First-principles data

compound, space group, system, functional, remark, result, experiment
Ti2TaMo3, No. 65, -, DFT (PBEsol), -, density of states N(E) averaged over approximately EF ± 0.2 eV 1.462 states/eV per atom; GH 37.01 GPa; E_Hill 104.7 GPa; Voigt-Reuss-Hill Poisson ratio ν_VRH 0.414; vL (polycrystal) 5.034 km/s; vt (polycrystal) 1.927 km/s, -
Ba2CaB2Se6, No. 12, -, SevenNet-l3i5+D3(BJ) (machine-learned potential), -, heat of formation -1.19 eV atom⁻¹, -
HfZrCS, No. 160, -, HSE06 hybrid DFT, -, heat of formation -1.51 eV atom⁻¹, -
W3TiRh2, Fmm2, -, r2SCAN meta-GGA, -, density 14.21 g/cm3; mean distance to the closest neighbouring atom 2.569 angstrom; a-axis length 5.054 angstrom; lattice parameter b 8.480 angstrom; c-axis lattice parameter 8.784 angstrom; ⟨d⟩ from the Ti site to its 5 NNs 2.603 angstrom, -
Cu2Sb-type manganese aluminum germanide, No. 129, at 10 GPa, r²SCAN+rVV10, -, density of states N(E) averaged over approximately EF ± 0.2 eV 0.287 states/eV per atom; spin polarisation near the Fermi level 34.21 %; maximum atom-resolved spin moment 2.347 μB, "MnAlGe (P4/nmm) at ambient pressure: ordered moment 1.4 μB (powder, for Mn, neutron diffraction)"
HfAl7, Fm-3m, -, r2SCAN meta-GGA, -, density of states N(E) averaged over approximately EF ± 0.2 eV 0.508 states/eV per atom, -
K2CaTiS4, No. 10, -, vdW-DF2, -, electron band mass 0.85 mₑ, -
ordered CdSe0.625Te0.375, No. 156, -, r2SCAN meta-GGA, -, heat of formation -0.67 eV atom⁻¹, -
CdGa2PbAs4, No. 121, -, MACE-MPA-0 (machine-learned potential), -, bulk modulus B 49 GPa, -
BaAuZn2Sn, I4mm, -, SevenNet-l3i5 (machine-learned potential), -, bulk modulus B 48 GPa, -
CaZnAsF, No. 129, -, DFT (PBEsol), doubtful, harmonic average of the effective mass of holes over crystal directions 0.344 mₑ, -
LaYO3 (lanthanum yttrium oxide), No. 187, -, DFT (PBEsol), -, heat of formation -3.31 eV atom⁻¹, -